DFT results

* CdZn3Te4 (space group Amm2): GGA-PBE volume 30.9 Å³/atom
* Pd (space group Fm-3m, cubic): revPBE volume 15.6 Å³/atom [experimental value: volume 14.71 Å³/atom (diffraction)]
* beta-NaS, -0.5% uniaxial strain along [0001]: PBE+D4 volume 21.8 Å³/atom [experimental value: unstrained NaS (R-3m): volume 26.23 Å³/atom (diffraction)]
* CaHfCo5Ni5 (space group Cmm2), -2.4% uniaxial strain along [010]: DFT-LDA volume 12.1 Å³/atom
* ReW (space group Cmmm, orthorhombic), +2% biaxial strain in the (100) plane: GGA-PBEsol volume 15.4 Å³/atom
* O6RuSr2Ti (space group I4/m, tetragonal), +1.5% uniaxial strain along [001]: SevenNet-0 (machine-learned potential) volume 12.4 Å³/atom
* GeNi2Si (space group Pmn2_1, orthorhombic): SevenNet-0 (machine-learned potential) volume 12.9 Å³/atom
* TaV3Si3Ge (space group Pm): vdW-DF-cx volume 14.1 Å³/atom